Simulation summary

[r2SCAN meta-GGA] MnRuAs [Pnma, no. 62]: atomic volume = 15.0 Å³/atom [experiment: MnRuAs (P-62m): volume 14.76 Å³/atom (diffraction)]
[r2SCAN meta-GGA] MnP-type iron(II) sulfide [Pnma, no. 62]: formation enthalpy = -0.48 eV per atom [experiment: FeS (α, P-62c): formation enthalpy -100 kJ/mol (298 K)]
[r2SCAN+U] MnWMoO6 [Pc, no. 7]: magnetization M = 0.33 Bohr magnetons per atom
[GW (G₀W₀@HSE06)] Ba2BeH6 [P3m1], start: HSE06: calculated Eg = 4.68 eV
[r2SCAN+rVV10] Na3GdCl6 [P21/c, no. 14] (remark: the magnetic order is undecided): magnetization M = 0.70 Bohr magnetons per atom
[r2SCAN+rVV10] TlMnCrO4 [P1, no. 1]: atomic volume = 14.5 Å³/atom
[r2SCAN meta-GGA] W3Tc [Fm-3m, no. 225]: magnetization M = 0.00 Bohr magnetons per atom
[r2SCAN meta-GGA] Sr2Ni3 [P-3m1, no. 164]: formation enthalpy = -0.05 eV per atom
[r2SCAN meta-GGA] ScMn4Be8 [I4/mmm, no. 139]: largest local moment = 2.56 μB, μ0M = 0.00 T, magnitude of the spin polarisation of the Fermi-level density of states = 0.0 %, E(lowest non-FM order) − E(FM) = -171.7 meV per magnetic atom
[r2SCAN meta-GGA] RbRuO3 [Fd-3m]: mass density = 5.47 g/cm3, decomposition energy ΔEd (compound minus competing phases) = 70 meV atom⁻¹, cohesive energy of the solid = 4.43 eV per atom
[DFT (PBE)] TlBiTe2 [R-3m]: mass density = 7.64 g/cm3, decomposition energy ΔEd (compound minus competing phases) = -43 meV atom⁻¹, cohesive energy of the solid = 2.65 eV per atom [experiment: density 8.06 g/cm³]
[r2SCAN meta-GGA] LuW5B4 [Pmmm, no. 47], spin-unpolarized: mass density = 15.68 g/cm3, cohesive energy of the solid = 7.27 eV per atom, electronic density of states at the Fermi level N(EF) = 0.26 per eV per atom
[DFT-LDA] SrRhH7 [C2]: mass density = 4.15 g/cm3
[r2SCAN+rVV10] Na2ZnSiS4 [I-4, no. 82]: atomic volume = 21.6 Å³/atom
[r2SCAN meta-GGA] BaLu2ZnO5 [Imm2, no. 44]: magnetization M = 0.00 Bohr magnetons per atom
[r2SCAN meta-GGA] GeSi4O10 [P4/mcc]: atomic volume = 17.4 Å³/atom
[DFT (PBE)] Co2SiP4S [C2/m, no. 12]: calculated Eg = 0.00 eV
[r2SCAN+rVV10] Au3Tl2Te2 [Pmmn]: magnetization M = 0.00 Bohr magnetons per atom
[r2SCAN meta-GGA] ZrWIr4 [P4/mmm]: magnetization M = 0.00 Bohr magnetons per atom
[the learned potential PET-MAD, at its own relaxed structure and not DFT's] K2W3O10 [I4/mmm, no. 139]: volume of the structure optimised with an ML potential alone = 12.66 Å³/atom, formation energy from geometry optimization with a machine learning interatomic potential alone = -2.291 eV per atom, ML-potential energy above competing phases at the potential's own optimised structure = 93 meV atom⁻¹
[r2SCAN+rVV10] HfTaSi3Cl [Cmcm, no. 63]: atomic volume = 16.8 Å³/atom
[r2SCAN+rVV10] ordered Cs0.5Li0.5MnAs [P4mm, no. 99]: atomic volume = 25.0 Å³/atom
[r2SCAN+U] BeFe2(TeO3)4 [Cc]: largest local moment = 3.80 μB, μ0M = 0.00 T, E(lowest non-FM order) − E(FM) = -6.1 meV per magnetic atom
[r2SCAN+rVV10] Li3PdGe [P63mc]: mass density = 4.52 g/cm3, cohesive energy of the solid = 3.12 eV per atom, electronic density of states at the Fermi level N(EF) = 0.19 per eV per atom
[r2SCAN+rVV10] Cd2As3I [C2/c]: atomic volume = 26.6 Å³/atom [experiment: volume 26.35 Å³/atom (diffraction)]
[r2SCAN meta-GGA] Na2Zr(PO4)2 [P-3, no. 147]: atomic volume = 14.0 Å³/atom
[r2SCAN meta-GGA] LuCoSb [F-43m, no. 216]: largest local moment = 1.10 μB, μ0M = 0.00 T, magnitude of the spin polarisation of the Fermi-level density of states = 0.0 %, E(lowest non-FM order) − E(FM) = -10 meV per magnetic atom
[DFT (PBE)] Cs2ScInSe4 [Fddd, no. 70]: atomic volume = 40.0 Å³/atom
[r2SCAN meta-GGA] Rb2LiGaF6 [R-3m]: formation enthalpy = -3.10 eV per atom
[r2SCAN meta-GGA] Sr2CoOsO6 [P-1, no. 2]: atomic volume = 12.4 Å³/atom
[TASK] Li2HgS2 [I4/mmm, no. 139]: calculated Eg,dir^TASK − Eg,fund^TASK = 0.11 eV
[r2SCAN+rVV10] Na2CdSe2 [Cc, no. 9]: magnetization M = 0.00 Bohr magnetons per atom